Calculated properties

rhombohedral Na₄Ti₃O₆ (space group R3̄m, rhombohedral), u: 5.1, double counting: fixed, kelvin: 600
functional: PBEsol+DMFT at 600 K with U = 5.1 eV and a fixed double counting, paramagnetic
DMFT-calculated electronic gap of the paramagnet: 0.0 eV
m*/m_DFT from DMFT: 1.8
DMFT Sommerfeld coefficient per mole of formula units: 33.4 mJ/(mol K²)
DMFT long-time local moment along one axis in the paramagnetic state, maximum over sites: 0.4 μB
maximum root-mean-square z component of the instantaneous local moment in DMFT: 1.40 μB

BaPrNiO4 (space group Cmmm), u: 7.0, j: 0.7, double counting: following, kelvin: 1200
functional: PBEsol+DMFT at 1200 K with U = 7 eV and J = 0.7 eV, paramagnetic
remark: 4f levels left out; 4f moments left out
DMFT-calculated electronic gap of the paramagnet: 0.3 eV
DMFT long-time local moment along one axis in the paramagnetic state, maximum over sites: 1.5 μB
maximum root-mean-square z component of the instantaneous local moment in DMFT: 1.67 μB

hexagonal Li₂Fe₃Ni₉P₇ (space group P6̄, hexagonal), double counting: fixed, kelvin: 600
functional: PBEsol+DMFT at 600 K with a fixed double counting, paramagnetic
DMFT-calculated electronic gap of the paramagnet: 0.0 eV
m*/m_DFT from DMFT: 1.8
DMFT Sommerfeld coefficient per mole of formula units: 65.8 mJ/(mol K²)
DMFT long-time local moment along one axis in the paramagnetic state, maximum over sites: 0.9 μB
maximum root-mean-square z component of the instantaneous local moment in DMFT: 1.93 μB

tetragonal YCo₂Ge₂ (space group I4/mmm, tetragonal), double counting: fixed, kelvin: 600
functional: PBEsol+DMFT at 600 K with a fixed double counting, paramagnetic
DMFT-calculated electronic gap of the paramagnet: 0.0 eV
m*/m_DFT from DMFT: 1.5
DMFT Sommerfeld coefficient per mole of formula units: 14.6 mJ/(mol K²)
DMFT long-time local moment along one axis in the paramagnetic state, maximum over sites: 0.3 μB
maximum root-mean-square z component of the instantaneous local moment in DMFT: 1.42 μB

orthorhombic Zr₅Mn₅Si₅H₃ (space group Pmmn, orthorhombic), double counting: fixed, kelvin: 600
functional: PBEsol+DMFT at 600 K with a fixed double counting, paramagnetic
DMFT-calculated electronic gap of the paramagnet: 0.0 eV
DMFT long-time local moment along one axis in the paramagnetic state, maximum over sites: 2.1 μB
maximum root-mean-square z component of the instantaneous local moment in DMFT: 2.69 μB

L10 FeNi (space group P4/mmm), double counting: fixed, kelvin: 1200
functional: PBEsol+DMFT at 1200 K with a fixed double counting, paramagnetic
DMFT-calculated electronic gap of the paramagnet: 0.0 eV
DMFT long-time local moment along one axis in the paramagnetic state, maximum over sites: 2.1 μB
maximum root-mean-square z component of the instantaneous local moment in DMFT: 2.50 μB

cubic Fe₂PtGa (space group F4̄3m, cubic), double counting: fixed, kelvin: 600
functional: PBEsol+DMFT at 600 K with a fixed double counting, paramagnetic
DMFT-calculated electronic gap of the paramagnet: 0.0 eV
DMFT long-time local moment along one axis in the paramagnetic state, maximum over sites: 2.6 μB
maximum root-mean-square z component of the instantaneous local moment in DMFT: 2.81 μB

rhombohedral Ni₄As₃Se₅ (space group R3, rhombohedral)
functional: PBEsol+DMFT at 600 K with a fixed double counting, paramagnetic
DMFT-calculated electronic gap of the paramagnet: 0.0 eV
m*/m_DFT from DMFT: 1.3
DMFT Sommerfeld coefficient per mole of formula units: 17.8 mJ/(mol K²)
maximum root-mean-square z component of the instantaneous local moment in DMFT: 1.06 μB
DMFT long-time local moment along one axis in the paramagnetic state, maximum over sites: 0.2 μB

CoO (space group P63/mmc), u: 7.2, double counting: following, kelvin: 600
functional: PBEsol+DMFT at 600 K with U = 7.2 eV, paramagnetic
DMFT-calculated electronic gap of the paramagnet: 3.5 eV
DMFT long-time local moment along one axis in the paramagnetic state, maximum over sites: 2.9 μB
maximum root-mean-square z component of the instantaneous local moment in DMFT: 2.89 μB

FeBe4Al (space group F-43m), double counting: fixed, kelvin: 600
functional: PBEsol+DMFT at 600 K with a fixed double counting, paramagnetic
DMFT-calculated electronic gap of the paramagnet: 0.0 eV
m*/m_DFT from DMFT: 1.5
DMFT Sommerfeld coefficient per mole of formula units: 15.1 mJ/(mol K²)
DMFT long-time local moment along one axis in the paramagnetic state, maximum over sites: 0.5 μB
maximum root-mean-square z component of the instantaneous local moment in DMFT: 1.69 μB

tetragonal VSb₂ (space group I4/mcm, tetragonal), double counting: fixed, kelvin: 600
functional: PBEsol+DMFT at 600 K with a fixed double counting, paramagnetic
DMFT-calculated electronic gap of the paramagnet: 0.0 eV
m*/m_DFT from DMFT: 1.8
DMFT Sommerfeld coefficient per mole of formula units: 16.6 mJ/(mol K²)
DMFT long-time local moment along one axis in the paramagnetic state, maximum over sites: 1.0 μB
maximum root-mean-square z component of the instantaneous local moment in DMFT: 2.16 μB

K3NiO3 (space group C2/m), double counting: following, kelvin: 600
functional: PBEsol+DMFT at 600 K with no U on the anions, paramagnetic
DMFT-calculated electronic gap of the paramagnet: 0.6 eV
DMFT long-time local moment along one axis in the paramagnetic state, maximum over sites: 2.1 μB
maximum root-mean-square z component of the instantaneous local moment in DMFT: 2.21 μB

tetragonal FeGeAs₂ (space group I4̄2d, tetragonal), double counting: fixed, kelvin: 600
functional: PBEsol+DMFT at 600 K with a fixed double counting, paramagnetic
DMFT-calculated electronic gap of the paramagnet: 0.0 eV
DMFT long-time local moment along one axis in the paramagnetic state, maximum over sites: 2.5 μB
maximum root-mean-square z component of the instantaneous local moment in DMFT: 2.74 μB

rock-salt MnO (space group Fm-3m), double counting: following, kelvin: 600
functional: PBEsol+DMFT at 600 K, paramagnetic
DMFT-calculated electronic gap of the paramagnet: 3.0 eV
DMFT long-time local moment along one axis in the paramagnetic state, maximum over sites: 4.8 μB
maximum root-mean-square z component of the instantaneous local moment in DMFT: 4.85 μB
measured: MnO (Fm-3m): band gap = 3.6 eV

trigonal Li₂Ni₇ (space group P3̄1m, trigonal), u: 8.5, double counting: fixed, kelvin: 600
functional: PBEsol+DMFT at 600 K with U = 8.5 eV and a fixed double counting, paramagnetic
DMFT-calculated electronic gap of the paramagnet: 0.0 eV
m*/m_DFT from DMFT: 2.3
DMFT Sommerfeld coefficient per mole of formula units: 97.3 mJ/(mol K²)
DMFT long-time local moment along one axis in the paramagnetic state, maximum over sites: 0.3 μB
maximum root-mean-square z component of the instantaneous local moment in DMFT: 1.02 μB

CaFe2O5 (space group Pmmn), double counting: following, kelvin: 600
functional: PBEsol+DMFT at 600 K, paramagnetic
DMFT-calculated electronic gap of the paramagnet: 1.0 eV
DMFT long-time local moment along one axis in the paramagnetic state, maximum over sites: 3.7 μB
maximum root-mean-square z component of the instantaneous local moment in DMFT: 3.87 μB

low-temperature phase MnBi (space group P63/mmc), double counting: fixed, kelvin: 600
functional: PBEsol+DMFT at 600 K with a fixed double counting, paramagnetic
DMFT-calculated electronic gap of the paramagnet: 0.0 eV
DMFT long-time local moment along one axis in the paramagnetic state, maximum over sites: 3.6 μB
maximum root-mean-square z component of the instantaneous local moment in DMFT: 3.75 μB
measured: MnBi (low-temperature phase, NiAs type, P63/mmc): band gap = 0 eV (metallic, no gap)

tetragonal CaFeGe (space group P4/nmm, tetragonal), double counting: fixed, kelvin: 600
functional: PBEsol+DMFT at 600 K with a fixed double counting, paramagnetic
DMFT-calculated electronic gap of the paramagnet: 0.0 eV
m*/m_DFT from DMFT: 3.1
DMFT Sommerfeld coefficient per mole of formula units: 22.9 mJ/(mol K²)
DMFT long-time local moment along one axis in the paramagnetic state, maximum over sites: 1.6 μB
maximum root-mean-square z component of the instantaneous local moment in DMFT: 2.25 μB

hexagonal Co₃Si (space group P6₃/mmc, hexagonal), double counting: fixed, kelvin: 600
functional: PBEsol+DMFT at 600 K with a fixed double counting, paramagnetic
DMFT-calculated electronic gap of the paramagnet: 0.0 eV
m*/m_DFT from DMFT: 1.7
DMFT Sommerfeld coefficient per mole of formula units: 22.9 mJ/(mol K²)
DMFT long-time local moment along one axis in the paramagnetic state, maximum over sites: 0.4 μB
maximum root-mean-square z component of the instantaneous local moment in DMFT: 1.46 μB
measured: Co3Si (phase not stated): band gap = 0 eV (metallic, no gap)

rhombohedral MgCoO₃ (space group R3̄, rhombohedral), double counting: following, kelvin: 600
functional: PBEsol+DMFT at 600 K, paramagnetic
DMFT-calculated electronic gap of the paramagnet: 0.3 eV
DMFT long-time local moment along one axis in the paramagnetic state, maximum over sites: 1.0 μB
maximum root-mean-square z component of the instantaneous local moment in DMFT: 1.55 μB

rhombohedral LaMnO₃, double counting: following, kelvin: 600
functional: PBEsol+DMFT at 600 K, paramagnetic
DMFT-calculated electronic gap of the paramagnet: 0.0 eV
DMFT long-time local moment along one axis in the paramagnetic state, maximum over sites: 3.9 μB
maximum root-mean-square z component of the instantaneous local moment in DMFT: 3.99 μB
measured: LaMnO3 (perovskite, Pnma): band gap = 1.1 eV

CuMnCl4 (space group P21/c), double counting: fixed, kelvin: 600
functional: PBEsol+DMFT at 600 K with a fixed double counting, paramagnetic
DMFT-calculated electronic gap of the paramagnet: 0.5 eV
DMFT long-time local moment along one axis in the paramagnetic state, maximum over sites: 4.7 μB
maximum root-mean-square z component of the instantaneous local moment in DMFT: 4.74 μB

L12 FeNi₃, double counting: fixed, kelvin: 600
functional: PBEsol+DMFT at 600 K with a fixed double counting, paramagnetic
DMFT-calculated electronic gap of the paramagnet: 0.0 eV
DMFT long-time local moment along one axis in the paramagnetic state, maximum over sites: 2.6 μB
maximum root-mean-square z component of the instantaneous local moment in DMFT: 2.78 μB

tetragonal MgCoGe (space group P4/nmm, tetragonal), double counting: fixed, kelvin: 600
functional: PBEsol+DMFT at 600 K with a fixed double counting, paramagnetic
DMFT-calculated electronic gap of the paramagnet: 0.0 eV
m*/m_DFT from DMFT: 1.3
DMFT Sommerfeld coefficient per mole of formula units: 5.4 mJ/(mol K²)
DMFT long-time local moment along one axis in the paramagnetic state, maximum over sites: 0.2 μB
maximum root-mean-square z component of the instantaneous local moment in DMFT: 1.37 μB